compound & symmetry & system & method & remark & maximum zone-center phonon frequency (no LO-TO splitting) [1/cm] & measured \\
\hline
high quartz (SiO₂) & - & - & non-SCC DFTB (tight binding) & without LO-TO splitting & 1211 & SiO2 (rutile (stishovite), P42/mnm): highest zone-centre phonon = 967 cm⁻¹ (Raman scattering) \\
Sr₂ZrSnO₆ (strontium zirconium tin oxide) & Pmm2 & - & MACE-MPA-0 (machine-learned potential) & without LO-TO splitting & 734 & - \\
Zr3TiSe8 & P-43m & - & LDA & without LO-TO splitting & 260 & - \\
La₃Mo₂N₃O₄ & I4̄m2 & - & PET-OMAD-S (machine-learned potential) & without LO-TO splitting & 717 & - \\
TiCo₃Al₂ intermetallic & P3̄m1 & - & EAM (force field) & without LO-TO splitting & 293 & - \\
CdMgGe₂O₆ & R3 & - & MACE-MPA-0 (machine-learned potential) & without LO-TO splitting & 661 & - \\
HfSiO₄ & P4̄2₁m & - & GGA-PBE & without LO-TO splitting & 849 & HfSiO4 (I41/amd): highest zone-centre phonon = 1022 cm⁻¹ (powder, Raman spectroscopy) \\
FePtNi₆ intermetallic & Pmm2 & - & MACE-MPA-0 (machine-learned potential) & without LO-TO splitting & 263 & - \\
zinc-blende GaSb & F-43m & - & LDA & without LO-TO splitting & 226 & highest zone-centre phonon = 225.6 cm⁻¹ (zinc blende, Raman scattering) \\
CaGa₆ intermetallic & Pm3̄m & - & GGA-PBEsol & without LO-TO splitting & 371 & - \\
CuInAsCl & I2₁2₁2₁ & - & PET-MAD-S 1.6 (machine-learned potential) & without LO-TO splitting & 263 & - \\
TlSe-type TlInS₂ & - & shear strain of +1.5% between the [001] and [100] directions & PET-OMAD-S (machine-learned potential) & without LO-TO splitting & 329 & - \\
VGeO₄ & I4₁md & - & PET-OMat-S (machine-learned potential) & without LO-TO splitting & 755 & - \\
Sb₂Te₃ & R3̄m & ε_biax = -1.5% in the (0001) plane, all other strains zero & PBE+D3(BJ) & without LO-TO splitting & 173 & unstrained Sb2Te3 (rhombohedral, R-3m): highest zone-centre phonon = 165 cm⁻¹ (Raman spectroscopy) \\
Ca₂CdZnO₄ (calcium cadmium zinc oxide) & Pmm2 & - & MACE-MPA-0 (machine-learned potential) & without LO-TO splitting & 478 & - \\
ordered Sn₀.₅Ge₀.₅Se₂ & - & freestanding sheet, under an in-plane biaxial strain of -2.4% & GGA-PBEsol & without LO-TO splitting & 294 & - \\